DFT results

Q: What does r²SCAN+U give for Mn<sub>2</sub>LaSrO<sub>5</sub> [P4/mmm, tetragonal]?
A: The volume is 13 Å³/atom.

Task: estimate the r²SCAN+U+rVV10 result for TaMnBr<sub>6</sub> [Pnnm, orthorhombic].
Answer: volume 29 Å³/atom

Task: estimate the r²SCAN result for AlP<sub>3</sub>O<sub>9</sub> [P-6c2, hexagonal].
Answer: volume 13 Å³/atom
In experiments on AlP3O9 (P21/c), the volume is 13.98 Å³/atom (296 K, diffraction).

Task: estimate the r²SCAN result for La<sub>4</sub>C [Pm-3m, cubic].
Answer: volume 31 Å³/atom

Task: estimate the r²SCAN+U result for VSiF<sub>6</sub> [R-3, rhombohedral].
Answer: volume 12 Å³/atom

Task: estimate the r²SCAN+U result for Ni<sub>8</sub>Sr<sub>8</sub>O<sub>23</sub> [Pm, monoclinic].
Answer: volume 12 Å³/atom

Task: estimate the HSE06 result for PtAgF<sub>6</sub> [P-1, triclinic].
Answer: volume 14 Å³/atom

Q: What does r²SCAN give for ordered Zr<sub>0.5</sub>Ti<sub>0.5</sub>F<sub>3</sub> [Fm-3m, cubic]?
A: The volume is 17 Å³/atom.
In the lab, Zr0.5Ti0.5F3 (Fm-3m) shows a volume of 17.29 Å³/atom (diffraction).

Task: estimate the r²SCAN result for normal spinel TiMg<sub>2</sub>O<sub>4</sub> [Fd-3m, cubic].
Answer: volume 10 Å³/atom

Task: estimate the r²SCAN result for CsPt2P [P4/nmm].
Answer: volume 26 Å³/atom

Task: estimate the r²SCAN+rVV10 result for ilmenite-type VCuO<sub>3</sub> [R-3, rhombohedral].
Answer: volume 10 Å³/atom

Task: estimate the r²SCAN result for LaO(OH) [P21/m].
Answer: volume 13 Å³/atom

Q: What does PBE give for CrAu<sub>2</sub>O<sub>4</sub> [I4<sub>1</sub>/amd, tetragonal]?
A: The volume is 18 Å³/atom.

Q: What does r²SCAN+rVV10 give for KOs2O5(OH) [Cc]?
A: The volume is 13 Å³/atom.

Task: estimate the PBE0 result for TlLuC<sub>2</sub>O<sub>6</sub> [P321, trigonal].
Answer: volume 14 Å³/atom

Q: What does r²SCAN give for thiospinel Co<sub>2</sub>ZnS<sub>4</sub>?
A: The volume is 16 Å³/atom.

Q: What does PBE give for Al<sub>4</sub>TiScSi<sub>2</sub> [P-4m2, tetragonal] (spin polarisation off)?
A: The volume is 16 Å³/atom.

Q: What does HSE06 give for LiKSO<sub>4</sub> [I-4, tetragonal]?
A: The volume is 15 Å³/atom.
In experiments on LiKSO4 (P63), the volume is 14.12 Å³/atom (diffraction).

Q: What does r²SCAN give for Li2AlRhS4 [P21/m]?
A: The volume is 17 Å³/atom.

Task: estimate the r²SCAN result for Chevrel-phase Mo<sub>6</sub>BaS<sub>8</sub>.
Answer: volume 20 Å³/atom
Measurements on it find a volume of 19.54 Å³/atom (177 K, diffraction).

Q: What does r²SCAN+rVV10 give for SmSbTe [P4/nmm, tetragonal]?
A: The volume is 29 Å³/atom.

Q: What does r²SCAN give for 2H-TaLiS<sub>2</sub>?
A: The volume is 16 Å³/atom.

Q: What does r²SCAN+U give for Mn<sub>2</sub>Cu<sub>3</sub>K<sub>3</sub>O<sub>10</sub> [Cm, monoclinic]?
A: The volume is 13 Å³/atom.

Q: What does r²SCAN give for IrLaSi<sub>3</sub> [I4mm, tetragonal]?
A: The volume is 18 Å³/atom.
Experiment gives it a volume of 18.04 Å³/atom (diffraction).

Task: estimate the r²SCAN+rVV10 result for Au<sub>3</sub>La<sub>3</sub>As<sub>4</sub> [I-43d, cubic].
Answer: volume 23 Å³/atom

Task: estimate the PBE result for YbO [Fm-3m, cubic].
Answer: volume 14 Å³/atom
In experiments on it, the volume is 14.35 Å³/atom (diffraction).

Task: estimate the HSE06 result for Pt3P4S4 [R3].
Answer: volume 17 Å³/atom

Task: estimate the r²SCAN+rVV10 result for Ta<sub>2</sub>AsTe [R-3m, rhombohedral].
Answer: volume 21 Å³/atom

Task: estimate the r²SCAN result for VAlLa<sub>2</sub>O<sub>6</sub> [P2<sub>1</sub>/c, monoclinic].
Answer: volume 11 Å³/atom

Task: estimate the PBE result for Co<sub>7</sub>Ta<sub>6</sub> [R-3m, rhombohedral].
Answer: volume 14 Å³/atom

Task: estimate the r²SCAN result for TaBaS<sub>3</sub> [P6<sub>3</sub>/mmc, hexagonal].
Answer: volume 24 Å³/atom
In the lab, TaBaS3 (P63/mmc) shows a volume of 23.31 Å³/atom (diffraction).

Q: What does PBE give for AgTlOF<sub>2</sub> [Pnma, orthorhombic]?
A: The volume is 16 Å³/atom.